First-principles data

compound & space group & system & functional & remark & result & lab value \\
\hline
elemental iron & #225 & noncoplanar tetrahedral spin state & AM05 & doubtful: it includes the strain energy of another functional's geometry & energy referenced to the calculation started from parallel spins -16.77 meV per Fe atom & - \\
MnC18N5H16O4 & P-1 & +3% uniaxial strain along [001] & r2SCAN & - & calculated band gap 1.30 eV & - \\
AlFeKH$_{6}$ & #149 & - & PBEsol+DMFT & - & largest long-lived d-shell local moment in the paramagnetic state 0.000 μ_B; largest instantaneous d-shell magnetic moment 1.294 μ_B & - \\
HfTaZr & Imma & - & vdW-DF3-opt2 & - & calculated band gap 0.00 eV & - \\
CoVHfSi$_{2}$ & #119 & - & PBEsol & - & E$_{form}$ -0.03 eV per atom & - \\
AgYSrSe$_{3}$ & #63 & under biaxial strain of +1.5% in the (100) plane & r2SCAN & - & longest Y–X distance (X = first-shell neighbor) 2.991 angstrom; (100) out-of-plane strain -0.797 % & - \\
Zr$_{3}$SSe$_{3}$Te$_{2}$ & #156 & - & r2SCAN+D3(BJ) & - & E$_{form}$ -1.44 eV per atom & - \\
CsGeSbI$_{6}$ & #162 & - & r2SCAN & - & E$_{form}$ -0.76 eV per atom & - \\
isoferroplatinum (Pt$_{3}$Fe) & - & (001) in-plane biaxial strain of +1.6%, no out-of-plane cell relaxation & SCAN+rVV10 & not the ground state & density of states within about 0.2 eV of the Fermi energy 0.809 states/eV per atom; average electron speed at the Fermi level 4.159 10⁵ m/s; spin polarisation of the electronic states near the Fermi level -18.72 %; max. atomic spin moment m$_{s}$ 3.541 μ_B; ΔE vs. the undeformed cell 12.10 meV per atom; average in-plane stress (tensile positive) 8.756 GPa & unstrained Pt3Fe (Pm-3m): ordered moment 3.3 μB (for Fe, neutron diffraction) \\
Ga$_{2}$NiRh$_{4}$Cr & #123 & - & TASK & - & net magnetic moment μ 0.62 Bohr magnetons per atom & - \\
MoF3 & Pm-3m & - & PBEsol & - & max. atomic spin moment m$_{s}$ 1.663 μ_B & MoF3 (rhombohedral VF3 type, R-3c): ordered moment 3 μB (for Mo, approximate, neutron diffraction) \\
PbZrBaO$_{5}$ & #15 & - & N12-SX & - & strong-absorption onset (α = 10 μm⁻¹) 3.601 eV; R at 589 nm 13.06 %; n at 589 nm 2.132; imaginary part of the refractive index at 589 nm 0.000; n at 193 nm 2.364; imaginary part of the refractive index at 193 nm 0.294 & - \\
Cu5Al6 & Immm & - & BEEF-vdW & - & density of states within about 0.4 eV of the Fermi energy 0.293 states/eV per atom & - \\
ordered Y$_{2}$Si$_{2.5}$Ge$_{0.5}$ & #12 & uniaxial [001] strain of +1% & PBEsol & - & average volume per atom 19.7 Å³/atom & - \\
AlIn$_{2}$P$_{3}$ & #12 & - & r2SCAN & - & density of states within about 0.2 eV of the Fermi energy 0.299 states/eV per atom & - \\
Cu2ZnGeSe4 & Pmn21 & +1.6% biaxial strain in the (100) plane, other dimensions held & HSE06 & - & calculated direct band gap 0.863 eV & unstrained Cu2ZnGeSe4 (I-4): band gap 1.38 eV (powder, diffuse reflectance) \\